Simulation summary

Calculations on CuCr4O12 [C2] with r²SCAN+U yield an energy of formation of -1.49 eV/atom.
Calculations on AgCrTeO<sub>6</sub> [Cc] with r²SCAN yield an energy of formation of -1.19 eV/atom.
Calculations on Ag<sub>3</sub>AsSe<sub>4</sub> [Pmn2<sub>1</sub>] with r²SCAN+rVV10 yield an energy of formation of -0.09 eV/atom.
With r²SCAN, we obtain for CaSnV<sub>2</sub>O<sub>8</sub> [C2/m] an energy of formation of -2.58 eV/atom.
With r²SCAN, we obtain for BaIr<sub>4</sub>S<sub>8</sub> [C2/m] an energy of formation of -0.84 eV/atom.
In the lab, RuTe2 (Pa-3) shows a formation enthalpy of -179 kJ/mol (pyrite type, 298 K). Calculations on cubic RuTe<sub>2</sub> with r²SCAN yield an energy of formation of -0.39 eV/atom.
Calculations on GdWO4Cl [C2/m] with r²SCAN yield an energy of formation of -2.81 eV/atom.
With r²SCAN, we obtain for Sc<sub>4</sub>HfN<sub>4</sub> [R-3m] an energy of formation of -1.91 eV/atom.
With r²SCAN+rVV10, we obtain for CH8BeF4LiNO [P21/c] an energy of formation of -1.55 eV/atom.
Calculations on LaLuO<sub>3</sub> [R-3c] with r²SCAN yield an energy of formation of -3.74 eV/atom.
With r²SCAN, we obtain for AgBiF<sub>5</sub> [C2/c] an energy of formation of -1.94 eV/atom.
With r²SCAN, we obtain for Ba<sub>5</sub>Ru<sub>2</sub>O<sub>10</sub> [C222<sub>1</sub>] an energy of formation of -2.36 eV/atom.
In experiments on AgOCN (P21/m), the formation enthalpy is -95.4 kJ/mol, or -0.2472 eV/atom (compiled standard thermodynamic table). Calculations on AgOCN [P2<sub>1</sub>/m] with r²SCAN+rVV10 yield an energy of formation of -0.29 eV/atom.
With r²SCAN+rVV10, we obtain for Rb<sub>6</sub>CaI<sub>8</sub> [R-3] an energy of formation of -1.73 eV/atom.
Calculations on Ag<sub>6</sub>GeO<sub>4</sub>(SeO<sub>4</sub>) [I4<sub>1</sub>/amd] with r²SCAN yield an energy of formation of -0.65 eV/atom.
Calculations on Mn2CoGa [Imm2] with r²SCAN yield an energy of formation of -0.24 eV/atom.
Calculations on dhcp Pr [P63/mmc] with r²SCAN yield an energy of formation of 0.00 eV/atom.
With r²SCAN+rVV10, we obtain for Si2TeSe3 [Cm] an energy of formation of -0.37 eV/atom.
With r²SCAN, we obtain for Sr<sub>6</sub>ZrO<sub>8</sub> [Fm-3m] an energy of formation of -3.16 eV/atom.
With r²SCAN+rVV10, we obtain for Ba<sub>2</sub>Zn<sub>2</sub>Bi<sub>2</sub>O [P6<sub>3</sub>/mmc] an energy of formation of -1.24 eV/atom.
Calculations on cubic Laves phase YCo<sub>2</sub> [Fd-3m] with r²SCAN yield an energy of formation of -0.08 eV/atom.
With r²SCAN+rVV10, we obtain for BaCaMgAsP [Cmc2<sub>1</sub>] an energy of formation of -1.29 eV/atom.
Calculations on MgB<sub>2</sub>C<sub>2</sub> [Pnnm] with r²SCAN yield an energy of formation of -0.22 eV/atom.
With r²SCAN+rVV10, we obtain for GeAs<sub>4</sub>S<sub>8</sub> [F-43m] an energy of formation of -0.15 eV/atom.